SrMgF4 [#36] | r2SCAN | volume 13.3 Å³ per atom; vs measured: SrMgF4 (P21): volume = 13.31 Å³/atom (298 K, diffraction)